First-principles data

Task: estimate the evGW0 from r2SCAN result for tetragonal BaLiSF (P4/nmm).
Answer: Eg^dir (evGW₀) 6.00 eV

Q: What does evGW0 from PBE give for zuktamrurite (FeP2)?
A: The Eg^dir (evGW₀) is 0.81 eV.

Task: estimate the evGW0 from r2SCAN result for BaSO4 (Pnma).
Answer: Eg^dir (evGW₀) 9.99 eV

Task: estimate the evGW0 from PBE result for trigonal YOF.
Answer: Eg^dir (evGW₀) 7.73 eV
When it is measured, the band gap is 7.2 eV (powder).

Task: estimate the evGW0 from PBE result for monoclinic CsSb3F10 (C2/m).
Answer: Eg^dir (evGW₀) 4.04 eV

Q: What does evGW0 from PBE give for zinc-blende ZnSe?
A: The Eg^dir (evGW₀) is 2.70 eV.
Experiment gives ZnSe (F-43m) a band gap of 2.67 eV (300 K, direct).

Task: estimate the evGW0 from PBE result for Li6AlP3 (Cm).
Answer: Eg^dir (evGW₀) 2.37 eV

Task: estimate the evGW0 from r2SCAN result for NaHSO4 (Cc).
Answer: Eg^dir (evGW₀) 10.40 eV

Task: estimate the evGW0 from r2SCAN result for monoclinic MgLiRbO2 (C2/m).
Answer: Eg^dir (evGW₀) 6.62 eV